Computed values

Crystal, Space group, System, expt., Theory, Remark, Result
ScAlO₃, #161, -, -, PBE, without LO-TO splitting, maximum zone-center phonon frequency (no LO-TO splitting) 680 cm^-1
GaYN₂, #156, -, -, PBEsol, -, D_calc 5.303 g/cm³; average nearest-neighbor distance ⟨d_NN⟩ 2.019 angstrom; unit-cell parameter a 3.518 angstrom; c lattice constant 5.452 angstrom; average distance from the Y site to its 4 nearest neighbors 2.194 angstrom
BaPbHf₂O₆, #123, at a pressure of 10 GPa, -, PBEsol, -, electron effective mass m* 0.82 mₑ
NbMoCSi, P3m1, -, -, PBE, -, mean atomic volume 13.3 Å3/atom
B2 PdMg, -, -, volume = 15.78 Å³/atom (diffraction), PET-OMAD-S (machine-learned potential), -, mean atomic volume 15.5 Å3/atom
LiBO2, P21/c, "-2.25% uniaxial strain along [001], other dimensions held", unstrained LiBO2 (P21/c): optical gap = 7.56 eV (vacuum-UV transmission cutoff), HSE06@PBE, -, calculated VBM–CBM gap 7.58 eV
AuPdSn₂, #162, -, -, MACE-MPA-0 (machine-learned potential), -, elastic stiffness c44 26.93 GPa; Poisson's ratio (Hill) 0.380; polycrystalline P-wave velocity 3.299 km s⁻¹; isotropic aggregate V_S 1.452 km s⁻¹; elastic-constant Debye temperature T_D 173.6 K
Ti₅Nb₂NiSi₈, #6, "(001) biaxial strain, ε = +1%", -, PBEsol, -, density of electronic states g(E) within roughly 0.4 eV on either side of the Fermi level 0.488 states/eV per atom; elastic strain energy 2.120 meV/atom; mean biaxial stress (tension positive) 2.288 GPa
SnReS₂Se₂, #156, -, -, rev-vdW-DF2, -, density of electronic states g(E) within roughly 0.2 eV on either side of the Fermi level 0.438 states/eV per atom; degree of spin polarisation around E_F 46.64 %; maximum site-projected spin moment 0.815 μB
InAuO, #67, -, -, SCAN, -, density of electronic states g(E) within roughly 0.2 eV on either side of the Fermi level 0.074 states/eV per atom
Zn2SSe, P-4m2, -, -, PBEsol, -, D_calc 4.839 g/cm³; average nearest-neighbor distance ⟨d_NN⟩ 2.359 angstrom; unit-cell parameter a 3.886 angstrom; c lattice constant 5.494 angstrom; average distance from the Zn site to its 4 nearest neighbors 2.380 angstrom
Nb₄V₂C₃N₃, #156, "(11-20) biaxial strain, ε = +1%", -, PBEsol, -, unit-cell parameter a 3.082 angstrom; c lattice constant 15.05 angstrom; D_calc 7.465 g/cm³; average nearest-neighbor distance ⟨d_NN⟩ 2.138 angstrom; shortest bond length from C to its first coordination sphere 2.044 angstrom; longest C–neighbour distance in the first coordination sphere 2.244 angstrom
CuAlSn₂O₆, #25, -, -, MACE-MPA-0 (machine-learned potential), -, lowest optical phonon frequency at Γ (imaginary shown as negative) -159.1 cm^-1
CuAu-I Ga₀.₅Al₀.₅As, -, uniaxial strain ε = +3% along [100], -, GFN1-xTB (tight binding), -, mean atomic volume 23.1 Å3/atom
Cd₂HgZnS₄, #156, uniaxial strain ε = -2% along [11-20], -, SevenNet-l3i5 (machine-learned potential), -, elastic strain energy 1.357 meV/atom; σ_uniaxial (tensile > 0) -0.875 GPa
ordered In₀.₇₅Ga₀.₂₅P, #215, -, -, PBE, -, bulk modulus 63 GPa
TiTa₃Nb₂C₃, #8, -, -, SCAN, -, calculated VBM–CBM gap 0.00 eV
K₂BaSi₄, #46, -, -, HSEsol, -, calculated VBM–CBM gap 1.70 eV
YAl₂GaO₆, #146, -, -, SevenNet-l3i5 (machine-learned potential), -, Hill-averaged shear modulus G_H 79.60 GPa; polycrystalline Young's modulus (Hill) 206.9 GPa; elastic stiffness c11 322.8 GPa; elastic stiffness c12 147.6 GPa; elastic stiffness c13 91.34 GPa; elastic stiffness c33 265.8 GPa
Ru₂Co₃AgAl₆, #164, -, -, PBEsol, -, magnetization M 0.08 Bohr magnetons per atom
CdZn₃S₃Se, #160, "(0001) biaxial strain, ε = +2%", -, PBEsol, doubtful, ε_s 10.1
TaC, #194, initial structure: wurtzite, "TaC (Fm-3m): formation enthalpy = -34.3 kcal/mol, or -0.744 eV/atom (298 K)", LDA, -, E_f -0.45 eV per atom
Cu3Au-type Pt₃In, -, "(111) biaxial strain, ε = +0.8%", unstrained Pt3In (Pm-3m): volume = 15.86 Å³/atom (diffraction), SevenNet-l3i5 (machine-learned potential), -, mean atomic volume 16.8 Å3/atom
Zn₃InGaO₆, #160, -, -, MACE-MPA-0+D3(BJ) (machine-learned potential), -, mean atomic volume 12.1 Å3/atom